Calculated properties

With DFT (PBE), we obtain for BaSrZr2O6 (P4/mmm) a volume per atom of 14.8 Å3/atom.

With DFT (PBE), we obtain for GeSiO3 (Amm2, #38) a lowest zone-center optical phonon frequency (negative if imaginary) of -61.28 cm-1.

Calculations on HgMg3S3Se (P3m1) with DFT (PBEsol) yield a direction-averaged hole mass mh (harmonic mean) of 0.405 m₀.

With PET-OMat-S (machine-learned potential), we obtain for Ag3Cu3Sn2 (Pm) (+1% biaxial strain in the (001) plane) a volume per atom of 17.2 Å3/atom.

In experiments on In0.5Ga0.5N (alloy, wurtzite, P63mc), the band gap is 1.75 eV (film, 295 K, optical absorption). Calculations on ordered In0.5Ga0.5N (P-4m2, #115) (-3% (001) biaxial strain, out-of-plane dimension fixed) with HSE06@PBE yield a calculated band gap Eg of 1.43 eV.

With GW (G0W0@PBE), we obtain for InAl2Sb3 (P3m1, #156) (ε_[0001] = +0.5%, uniaxial) (remark: doubtful: the step to a band edge, which was taken from another method's bands, may not hold here) a calculated band gap Eg of 1.15 eV.

Calculations on a sheet of Tl2ClI (+6% biaxial strain in its plane) with DFT (PBE) yield a lowest zone-center optical phonon frequency (negative if imaginary) of -57.05 cm-1.

With PET-OMAD-S (machine-learned potential), we obtain for Ag3Zn (Pm-3m, #221) (remark: without LO-TO splitting) a highest optical phonon frequency at Γ of 181 cm-1.

With AM05, we obtain for ordered LiTa0.5Nb0.5O3 (R-3, #148) a direction-averaged hole mass mh (harmonic mean) of 1.841 m₀.

With RPBE, we obtain for a 2D slab of Sn3SSe5 (in-plane strain: +1%, biaxial) a calculated band gap Eg of 0.97 eV.

Calculations on HfSn3O8 (Pm, #6) (ε_[100] = +0.8%, uniaxial) with DFT (PBE) yield a distance from O to its farthest first-shell neighbor of 2.156 Å and an average Poisson strain of -0.040 %.

Calculations on ordered Pt2Ge0.5Si0.5 (P-6m2, #187) (pressurized to 6 GPa) with DFT (PBEsol) yield a volume per atom of 14.5 Å3/atom.

Experiment gives Ga2AlN3 (alloy, P63mc) a band gap of 4.09 eV (film, photoluminescence peak). With HSEsol, we obtain for Ga2AlN3 (P3m1, #156) a calculated minimum direct band gap of 3.391 eV.

With DFT (PBEsol), we obtain for SbTe3 (R3m, #160) a lattice parameter a of 4.111 Å, a c of 24.55 Å, a crystallographic density Dx of 6.993 g/cm3, an avg. NN distance rNN of 3.086 Å, a minimum first-shell distance around Sb of 3.033 Å and a distance from Sb to its farthest first-shell neighbor of 3.089 Å.

As measured, SiCo (P213) has a highest zone-centre phonon of 420 cm⁻¹ (single crystal, infrared reflectivity). Calculations on B2 SiCo with DFT (PBEsol) (remark: without LO-TO splitting) yield a highest optical phonon frequency at Γ of 283 cm-1.

With r2SCAN meta-GGA, we obtain for InB4N5 (R3m, #160) a density of states within about 0.2 eV of the Fermi energy of 0.160 states/eV per atom.

Experimentally, Bi2O3 (P-4b2) has a volume of 16.86 Å³/atom (diffraction). Calculations on Bi2O3 (P-4b2, #117) with DFT (PBEsol) yield a volume per atom of 18.3 Å3/atom.

With r2SCAN meta-GGA, we obtain for Na2La2V3O10 (I4/mmm) a net magnetic moment μ of 0.18 μB per atom.

Experiment gives BN (hexagonal (h-BN), P63/mmc) a smallest direct gap of 6.45 eV (film, doped, 300 K, photocurrent excitation spectroscopy). Calculations on h-BN (P6_3/mmc, #194) (ε_[1-100] = -3%, uniaxial) with GW (G0W0@LDA) (remark: doubtful: the cell may not be fully relaxed) yield a calculated minimum direct band gap of 5.041 eV.

With HSE06@PBE, we obtain for ordered Sn0.5Ge1.5SiN4 (Pm, #6) (ε_[100] = -0.5%, uniaxial) a calculated minimum direct band gap of 3.608 eV.

With r2SCAN meta-GGA, we obtain for InCuO (P4322) (at 4.5 GPa) a volume per atom of 16.9 Å3/atom.

Calculations on ordered Hf0.5Ti0.5NbSi2 (Pmmm, #47) (pressurized to 10 GPa) with r2SCAN meta-GGA yield a density of states within about 0.2 eV of the Fermi energy of 0.448 states/eV per atom.

Calculations on TiTaAl4 (Imma, #74) with DFT (PBEsol) yield an E_form of -0.33 eV per atom.

Calculations on GeSiS2Se2 (P1) (P1 order with 67% unlike pairs) with r2SCAN meta-GGA yield an E_rel (reference: C2 ordering, 67% unlike pairs) of 0.299 meV atom⁻¹.